Simulation summary

* ZnTe in P63mc: PBE0 computed min. direct gap 2.986 eV; vs experimental value: ZnTe (zincblende, F-43m): band gap 2.3 eV
* hexagonal HfSiC₂ in P6₃mc: PET-OMat-S+D3(BJ) (machine-learned potential) bulk elastic modulus 163 GPa
* monoclinic Ta₂Ru₂IrCo₃ in C2/m, ε_biax = +1.5% in the (001) plane: PBE density of states within about 0.2 eV of the Fermi energy 0.991 states/eV per atom
* vacancy-ordered double perovskite cesium hexabromotellurate in Fm3̄m: PBEsol V/N 35.7 Å³ per atom; vs experimental value: volume 35.85 Å³/atom (diffraction)
* tetragonal SnSi₃ in P4̄m2: SevenNet-l3i5 (machine-learned potential) (remark: without LO-TO splitting) top zone-centre optical mode 433 cm-1
* monoclinic Cd₅Ge₃O₈ in Cm: r2SCAN (remark: doubtful: it includes the strain energy of another functional's geometry) formation energy per atom -1.00 eV per atom
* SrNb2C2 in P2/m, +2% biaxial strain in the (010) plane: PBEsol V/N 17.4 Å³ per atom
* β-cobalt metal: LDA density of states within about 0.2 eV of the Fermi energy 1.224 states/eV per atom, Fermi velocity averaged over the Fermi surface 3.528 10⁵ m/s, spin polarisation of the electronic states near the Fermi level -64.79 %, maximum site-projected spin moment 1.577 μB; vs experimental value: Co (cubic close-packed (fcc), nanocrystalline, Fm-3m): ordered moment 1.8 μB (film, 21.6 nm, for Co, 300 K, SQUID magnetometry)
* fluorite magnesium difluoride in Fm3̄m: HSE06 computed energy gap 8.38 eV; vs experimental value: MgF2 (P42/mnm): band gap 12.2 eV
* zinc-blende gallium(III) arsenide in F4̄3m: r2SCAN hole eff. mass (directional harmonic avg.) 0.116 m₀; vs experimental value: hole mass 0.45 m_e (valence band mass)
* orthorhombic Ca₂TiSnO₆ in Pmm2: PBE hole eff. mass (directional harmonic avg.) 1.671 m₀
* orthorhombic ZrNiGe₂Si₂ in F222: PBE formation energy per atom -0.11 eV per atom
* cubic ZrPtSi in F4̄3m: LDA V/N 18.2 Å³ per atom; vs experimental value: ZrPtSi (Pnma): volume 16.17 Å³/atom (295 K, diffraction)
* LaBiFe2O6 in R32, at 2.5 GPa: PBEsol relative volume change -1.485 %
* monoclinic Ga₃B₃N₅As in Cm: PBE V/N 11.6 Å³ per atom
* monoclinic WMnB₈ in P2/m: PET-OMat-S (machine-learned potential) V/N 7.9 Å³ per atom